HSE predicts that ZnTa₃B₈ in P6/mmm (remark: doubtful: it includes the strain energy of another functional's geometry) has an energy of formation of -0.48 eV/atom.
PET-OMAD-S (machine-learned potential) gives AgAl3As2Se2 in P-4m2 an energy of formation of -0.49 eV/atom.
LAK predicts that Sc2NS in P63/mmc (remark: doubtful: it includes the strain energy of another functional's geometry) has an energy of formation of -2.02 eV/atom.
LDA predicts that Ni₂CuAl in Pmmm has an energy of formation of -0.38 eV/atom. When Ni2CuAl (alloy, Pm-3m) is measured, the formation enthalpy is -155.6 kJ/mol (high-temperature direct reaction calorimetry).
HSE predicts that Zn₂Cd₂SeTe₃ in Amm2 has an energy of formation of -0.63 eV/atom.
GGA-PBEsol gives InGa₄P₄Sb in Cm an energy of formation of -0.28 eV/atom.
PET-MAD-S 1.6 (machine-learned potential) gives SrCu4P2 in R-3m an energy of formation of -0.46 eV/atom.
r²SCAN predicts that Y₄ZrTiZn₆ in C2/m has an energy of formation of -0.31 eV/atom.
r²SCAN predicts that CaLaSe₂ in R3̄m has an energy of formation of -2.24 eV/atom.
r2SCAN+D3(BJ)-ATM+SOC predicts that ScPt2Ga in I-4m2 has an energy of formation of -0.99 eV/atom.
LDA gives W₂Ru₃Ir₃ in P6̄m2 an energy of formation of -0.29 eV/atom.
AM05 predicts that Ta₂Nb₂GeSi in P4mm has an energy of formation of -0.41 eV/atom.
LDA gives RbAsS2 in Cc an energy of formation of -0.70 eV/atom.
SCAN gives VIrAl2 in P4/mmm an energy of formation of -0.64 eV/atom.
PET-OMAD-S (machine-learned potential) gives In2Ga2NAs3 in Cm an energy of formation of -0.15 eV/atom.
LDA predicts that TaCrSiC₃ in P3m1 (remark: doubtful: it includes the strain energy of another functional's geometry) has an energy of formation of 0.25 eV/atom.
GGA-PBEsol predicts that ScCo₂BSi in I4mm has an energy of formation of -0.76 eV/atom.
HSE gives Sr₆SnSiNF in F4̄3m an energy of formation of -1.10 eV/atom.
GGA-PBEsol predicts that Ca2Hf3ZrIr4 in C222 has an energy of formation of -0.68 eV/atom.
RPA@r2SCAN gives Li₂AgF₃ in Immm an energy of formation of -2.35 eV/atom.
GGA-PBEsol predicts that SrPbWMoO₈ in I4̄ has an energy of formation of -2.28 eV/atom.
revTPSS predicts that In₂AlGaP₂Sb₂ in Cm (remark: doubtful: it includes the strain energy of another functional's geometry) has an energy of formation of -0.14 eV/atom.
HSE predicts that LiSrSb in P4/nmm has an energy of formation of -1.08 eV/atom.
HSE predicts that TiIrGe in P6̄m2 has an energy of formation of -0.82 eV/atom.